DFT results

Compound, Symmetry, Case, lab value, Method, Remark, Result
AgTi, "Pmma, orthorhombic", -, AgTi (P4/mmm): volume 17.17 Å³/atom (diffraction), LDA, doubtful, volume 15.8 Å³ per atom
AlCoMn₂, "F4̄3m, cubic", uniaxial strain ε = +0.5% along [001], -, MACE-MPA-0 (machine-learned potential), without LO-TO splitting, highest-frequency Γ mode without LO–TO splitting 277 1/cm
Al₃Ru₂Ti, "P4/mmm, tetragonal", -, -, GGA-PBEsol, -, elastic stiffness constant C33 201.0 GPa; elastic stiffness constant C44 113.6 GPa; ħω_p (directional average) 4.643 eV; intraband plasma energy for polarisation parallel to the basal plane 5.073 eV; Drude plasma energy ħω_p along the c axis 3.634 eV; orientation-averaged ρλ product 10.36 10⁻¹⁶ Ω m²
CuCNSe, "P6₃mc, hexagonal", -, -, LDA, -, electron band mass 0.45 m0
ZnPb₃STe₃, "R3m, rhombohedral", -, -, HSE, doubtful: this method may have relaxed the cell to another structure than the given one, volume 30.6 Å³ per atom
Sc₄S, "R3̄m, rhombohedral", -, -, r²SCAN, -, "near-Fermi-level density of states (DOS, window half-width ≈ 0.2 eV) 1.237 states/eV per atom"
NbW3CN3, P3m1, -, -, AM05, -, calculated E_gap 0.00 eV
HfSeH₂, "R3m, rhombohedral", -, -, HISS, -, volume 11.9 Å³ per atom
ScRhPtAu, Pmmm, -, -, HISS, -, bulk modulus B 191 GPa
Ga₂STe₂, "Cc, monoclinic", -, -, MN12-SX, -, calculated E_gap 2.33 eV
Li2GeSSe2, Imm2, -, -, r²SCAN, -, calculated E_gap 0.63 eV
Hg₄SSe₃, "Pmmm, orthorhombic", -, -, HSE, without LO-TO splitting, highest-frequency Γ mode without LO–TO splitting 181 1/cm
HgK₂Br₃Cl, "Cm, monoclinic", -, -, MACE-MPA-0 (machine-learned potential), -, E_form -1.36 eV/atom
Zr₂YN₃, "I4/mmm, tetragonal", +1% (001) biaxial strain, -, r²SCAN, -, lowest Γ-point phonon frequency excluding acoustic modes (imaginary reported as negative) 175.5 1/cm
CdMg₃S₄, "Cmmm, orthorhombic", -, -, HSE, -, calculated lowest direct band-gap energy E_dir 2.578 eV
Sb4Se3, R-3m, +2% uniaxial strain along [1-100], -, HSE06+D3(BJ), -, calculated E_gap 0.00 eV
Al₂Pd₄Mg₃, "P3̄m1, trigonal", -, -, PET-MAD-S 1.6 (machine-learned potential), -, bulk modulus B 107 GPa
SrAlF6, Fm-3m, +1.2% biaxial strain in the (001) plane, -, r²SCAN, -, "near-Fermi-level density of states (DOS, window half-width ≈ 0.2 eV) 1.704 states/eV per atom; ΔE vs. the undeformed cell 2.262 meV/atom; avg. in-plane stress (+ = tension) 1.494 GPa"
NbPSe, "Immm, orthorhombic", -, -, GGA-PBEsol, without LO-TO splitting, highest-frequency Γ mode without LO–TO splitting 401 1/cm
Al₃B₂As₅, "R3m, rhombohedral", +1.2% (101̄0) biaxial strain, -, PET-OMat-S (machine-learned potential), without LO-TO splitting, highest-frequency Γ mode without LO–TO splitting 644 1/cm
Bi₂CaSrO₆, "R3, rhombohedral", "-2.25% biaxial strain parallel to (101̄0), zero out-of-plane strain", -, HSE, -, calculated E_gap 3.55 eV
P, Amm2, -2% biaxial strain in the (001) plane, -, r2SCAN+D3(BJ), -, longest P bond length in the first coordination shell 2.334 Å; strain component in the direction normal to (001) 1.506 %
Sn₂Ga₂Zn₂Sb₅P, "C2, monoclinic", -, -, r²SCAN, -, "near-Fermi-level density of states (DOS, window half-width ≈ 0.4 eV) 0.078 states/eV per atom"
Mo₄Ta, "R3̄m, rhombohedral", -, -, HSE, -, lowest Γ-point phonon frequency excluding acoustic modes (imaginary reported as negative) 185.8 1/cm
SrCa3Ag8, Cm, -, -, GGA-PBEsol, -, bulk modulus B 57 GPa
4H hexagonal Ag, -, uniaxial strain ε = +2.4% along [112̄0], -, LDA, without LO-TO splitting, highest-frequency Γ mode without LO–TO splitting 214 1/cm
AlRbBrCl₅, "P1, triclinic", -, -, GGA-PBEsol, doubtful, hole conductivity effective mass (directional harmonic mean) 6.763 m0
Y₆P₃TeS₂, "C2/m, monoclinic", -, -, PET-OMAD-S (machine-learned potential), -, "speed of sound (shear waves, polycrystal) 3.215 km/s; Debye temperature from elastic wave velocities 376.8 K"
SnSiGe₂, "Pmm2, orthorhombic", uniaxial strain ε = -0.8% along [100], -, TPSS, -, volume 25.6 Å³ per atom
Bi₂AsPSe₈, "P1, triclinic", -, -, rVV10, -, theoretical density 5.588 g/cm^3; mean NN distance 2.455 Å; a 6.200 Å; lattice parameter b 6.328 Å; lattice parameter c 9.423 Å; average Bi-site bond length (6 nearest neighbors) 3.077 Å
Ir₃S₈, "R3̄, rhombohedral", -, -, GGA-PBEsol, -, "near-Fermi-level density of states (DOS, window half-width ≈ 0.4 eV) 0.270 states/eV per atom; Voigt–Reuss–Hill shear modulus 84.25 GPa; Hill-averaged Young's modulus 205.3 GPa; elastic stiffness constant C11 244.2 GPa; elastic stiffness constant C12 77.16 GPa; elastic stiffness constant C13 67.28 GPa"
BiVBaO₆, "P312, trigonal", -, -, PET-MAD-S 1.6+D3(BJ) (machine-learned potential), -, volume 15.5 Å³ per atom